{"compound": "Ba3Ge2O7", "space_group": "C2", "method": "HSE06 hybrid DFT", "calculated direct band gap [eV]": 5.65, "ρ [g/cm3]": 5.45, "signed distance to the hull of all other phases (positive above) [meV atom⁻¹]": 54}
{"compound": "NaAg₂PS₄", "space_group": "I222", "method": "HSE06 hybrid DFT", "calculated direct band gap [eV]": 1.86}
{"compound": "AgInSi2As4", "space_group": "I-4", "method": "HSE06 hybrid DFT", "calculated direct band gap [eV]": 0.94}
{"compound": "NaPb₂FeO₆", "space_group": "Pm", "method": "r²SCAN+U", "calculated direct band gap [eV]": 0.23}
{"compound": "CsHgSbSe₃", "space_group": "Cmc2₁", "measured": "CsHgSbSe3 (Cmcm): band gap 1.6 eV (powder, diffuse reflectance)", "method": "HSE06 hybrid DFT", "calculated direct band gap [eV]": 1.84}
{"compound": "Tl₇Mn₂F₁₁", "space_group": "C2/m", "method": "r²SCAN+U", "calculated direct band gap [eV]": 2.52}
{"compound": "Hg₂SO₄", "space_group": "P2/c", "method": "HSE06 hybrid DFT", "calculated direct band gap [eV]": 4.07}
{"compound": "Sr₃SnTeS₇", "space_group": "R3c", "method": "r²SCANh", "calculated direct band gap [eV]": 3.30, "calculated electronic band gap E_g with SOC included [eV]": 3.28, "ρ [g/cm3]": 3.19, "signed distance to the hull of all other phases (positive above) [meV atom⁻¹]": 83}